DFT results

As measured, Br3CdRb (Pnma) has a formation enthalpy of -727 kJ/mol, or -1.507 eV per atom (by solution calorimetry). Within PBE+D3(BJ), cubic Br₃CdRb (#221) is found to have an E_form of -1.41 eV/atom.